DFT results

With hybrid DFT (HSE06), we obtain for the (010) surface of tantalum manganese boride TaMn₂B₄ [No. 71] (7.8 Å film) a calculated band gap of 0.0 eV.

With DFT (PBEsol), we obtain for GeS₂Se₄Sn₇Te₂ [No. 107] a volumetric mass density of 5.955 g/cc, an average nearest-neighbor distance ⟨dNN⟩ of 2.786 Å, a cell length a of 5.963 Å, a length of lattice vector c of 24.14 Å, a Sn–neighbour distance averaged over the 5 closest atoms of 2.955 Å and a Ge–neighbour distance averaged over the 5 closest atoms of 2.903 Å.

With DFT (PBEsol), we obtain for Ag₂BiCa₄S₈Sb [No. 12] (remark: doubtful) an electron effective mass of 0.31 m_0.

With HSE12, we obtain for GeSb₂Se₆Si [No. 146] a calculated band gap of 1.0 eV.

With PET-OMAD-S (machine-learned potential), we obtain for As₂SSe₂ [No. 166] (remark: doubtful: it includes the strain energy of another functional's geometry) a formation energy from the elements of -0.1 eV atom⁻¹.

Calculations on CsOsF₆ (cesium hexafluoroosmate(V)) [No. 166] with DFT (r2SCAN) yield a largest local spin magnetic moment μ_spin of 2.286 μB.

With DFT (LDA), we obtain for a neutral Al-on-Sr antisite in SrCaAuAl [Amm2] (24-atom cell, from the pure elements) (remark: doubtful: it includes the strain energy of another functional's geometry) a ΔEf of 1.1 eV.

With TM, we obtain for intermetallic UCu₄Al₈ [No. 139] an electronic density of states near the Fermi level (within about 0.4 eV) of 0.511 states/eV per atom, a spin polarization ratio near the Fermi energy of 35.71 % and a largest local spin magnetic moment μ_spin of 2.345 μB.

With DFT (r2SCAN), we obtain for KTe (dipotassium ditelluride) [No. 194] a cell length a of 5.605 Å and a length of lattice vector c of 12.38 Å. When it is measured, a = 5.654, c = 12.339 Å (diffraction).

With BLYP, we obtain for the scandium silver cobalt fluoride ScAg₂CoF₇ [No. 74] (remark: not the ground state) a largest local spin magnetic moment μ_spin of 2.632 μB.

Calculations on the (112̄0) surface of magnesium lead fluoride MgPbF₆ [No. 148] (5.3 Å film) with HSE12 yield a calculated band gap of 5.3 eV.

Calculations on the (010) surface of Ca2VO4 [Pbam] (13.7 Å film) with hybrid DFT (HSE06) yield an E_vac − E_CBM of 1.1 eV.